DFT results

We ran DFT-PBEsol on Ni$_7$Fe$_3$ (C2/m) and found that its density of states N(E) averaged over approximately E$_F$ ± 0.2 eV is 0.845 states/eV per atom, its spin polarisation in the vicinity of the Fermi level is -61.32 % and its maximum atom-resolved spin moment is 2.827 Bohr magnetons. We ran vdW-DF-cx on Cu$_2$NiIr (C2/m) (biaxial ε$_∥$ = -1%, (100) plane) and found that its density of states N(E) averaged over approximately E$_F$ ± 0.2 eV is 0.969 states/eV per atom and its average electron speed at the Fermi level is 2.888 10⁵ m/s. We ran DFT (r2SCAN) on alpha-tin monosulfide (Pnma) and found that its unit cell dimension a is 11.38 Å, its cell parameter along the b axis is 3.958 Å, its cell parameter along the c axis is 4.544 Å, its volumetric mass density is 4.893 g cm⁻³, its mean NN distance is 2.635 Å and its minimum distance from Sn to its nearest neighbors is 2.635 Å. In the lab, SnS (Pnma) shows a = 11.19, b = 3.98, c = 4.33 Å (295 K, synchrotron powder XRD, on the paper's own axes) and a density of 5.08 g/cm³ (288 to 298 K). When MoPtPdCu (F-43m) (on the lattice of CoPtPdCu) is calculated with TASK, the density of states N(E) averaged over approximately E$_F$ ± 0.2 eV is 0.916 states/eV per atom and the average electron speed at the Fermi level is 2.783 10⁵ m/s. We ran DFT (r2SCAN) on CoRu$_7$ (Fm$\bar{3}$m) and found that its K$_0$ is 325 GPa. When ZrTiCN (P4/mmm) is calculated with PET-OMAD-S (machine-learned potential) (remark: without LO-TO splitting), the highest Γ-point phonon frequency is 656 cm^-1. We ran DFT-PBEsol on Sn$_2$NiCu$_3$Au$_2$ (Amm2) and found that its density of states N(E) averaged over approximately E$_F$ ± 0.2 eV is 0.405 states/eV per atom, its Voigt–Reuss–Hill shear modulus is 26.66 GPa, its isotropic Young's modulus in the Voigt–Reuss–Hill (VRH) scheme is 74.93 GPa, its ν$_H$ is 0.405, its speed of sound (longitudinal, polycrystalline) is 3.746 km/s and its transverse sound velocity v$_t$ of the polycrystalline aggregate is 1.496 km/s. When VBr3 (C2/m) (spins alternating (100) planes) is calculated with rVV10 (remark: doubtful: the cells may differ in a second way, such as a distortion that only some of them made, so their differences needn't come from the stated change), the energy relative to the ferromagnetically initialized configuration is 20.42 meV per V atom.